First-principles data

Crystal & Symmetry & System & Method & Remark & Result & lab value \\
\hline
PbSiCSn & Pmm2 & +1% uniaxial strain along [010] & rev-vdW-DF2 & - & unit cell dimension a 3.131 Å; b-axis lattice constant 3.446 Å; c-axis lattice parameter 8.464 Å; mass density 6.655 g/cm³; average nearest-neighbour interatomic distance 2.218 Å; shortest Si–neighbor distance in the first coordination shell 1.836 Å & - \\
TiCo2Ta & P4/mmm & +2.4% shear deformation between [001] and [110] & GGA-PBE & - & density of states within about 0.4 eV of the Fermi energy 0.864 states/eV per atom; maximum local spin moment 0.971 μB & - \\
HfZrTi2N4 & R3m & +3% (0001) biaxial strain & GGA-PBE & - & unit cell dimension a 3.222 Å; c-axis lattice parameter 29.87 Å; mass density 7.820 g/cm³; average nearest-neighbour interatomic distance 2.221 Å; shortest Zr–neighbor distance in the first coordination shell 2.273 Å; distance from Zr to its farthest first-shell neighbor 2.317 Å & - \\
L12 Pt3Ga & - & - & CHGNet 0.3.0 (machine-learned potential) & without LO-TO splitting & highest-frequency Γ mode without LO–TO splitting 132 1/cm & - \\
Cd5ZnP2BiAs & Amm2 & - & GGA-PBE & - & density of states within about 0.2 eV of the Fermi energy 0.106 states/eV per atom & - \\
NaYF4 & R-3m & - & GGA-PBEsol & - & elastic modulus C33 68.07 GPa; elastic modulus C44 27.37 GPa; Hill-averaged Poisson ratio 0.251; polycrystalline longitudinal sound velocity 5.105 km/s; shear sound speed (polycrystalline) 2.942 km/s; Debye temperature ΘD from the average sound velocity 406.1 K & - \\
2H-WSe2 & P63/mmc & +3% biaxial strain in the (0001) plane & PBE+D3(BJ) & - & unit cell dimension a 3.379 Å; c-axis lattice parameter 12.65 Å; mass density 9.075 g/cm³; average nearest-neighbour interatomic distance 2.555 Å; shortest Se–neighbor distance in the first coordination shell 2.555 Å; distance from Se to its farthest first-shell neighbor 2.555 Å & unstrained WSe2 (2H, P63/mmc): density = 9.4 g/cm³; unstrained WSe2 (P63/mmc): a = 3.286 Å (synchrotron powder XRD) \\
VPtS4 & P2/m & 6 GPa & CHGNet 0.3.0 (machine-learned potential) & doubtful: it relaxed to a cell whose proportions differ from the given one's by over 8% & atomic volume 16 Å3/atom & - \\
Ga3P2As & Imm2 & - & GGA-PBEsol & - & mass density 4.580 g/cm³; average nearest-neighbour interatomic distance 2.368 Å; unit cell dimension a 3.899 Å; b-axis lattice constant 11.69 Å; c-axis lattice parameter 5.506 Å; mean Ga-site bond distance (CN = 4) 2.387 Å & - \\
β-TiBr3 & - & +1.2% (0001) biaxial strain & DFT-LDA & - & atomic volume 25 Å3/atom & unstrained TiBr3 (R-3): volume = 28.21 Å³/atom (diffraction) \\
ZnSnO2 & Pmm2 & 6 GPa & PBE+D3(BJ) & - & unit cell dimension a 5.438 Å; b-axis lattice constant 5.460 Å; c-axis lattice parameter 7.570 Å; mass density 6.386 g/cm³; average nearest-neighbour interatomic distance 2.057 Å; shortest Sn–neighbor distance in the first coordination shell 2.194 Å & - \\
Ge4STe3 & Pm & - & HSE & doubtful: the step to a band edge, which was taken from another method's bands, may not hold here & calculated Eg (direct) 0.733 eV & - \\